DFT (LDA) gives orthorhombic Ti$_{2}$CN (Cmmm) a density of states within about 0.4 eV of the Fermi level of 0.323 states/eV per atom.
DFT-PBE gives orthorhombic Na$_{3}$RbF$_{4}$ (Cmmm) a volume of 15.7 Å³ per atom.
DFT-PBE predicts that Ga3Al5N8 (Cm) (-1.5% biaxial strain in the (001) plane, other dimensions held) has an electron effective mass of 0.31 electron masses.
HSEsol predicts that γ-GaSe (R3m) (+3% equibiaxial strain in (0001), other strain components zero) has a calculated smallest direct gap of 0.915 eV. When unstrained GaSe (R3m) is measured, the band gap is 2.0 eV.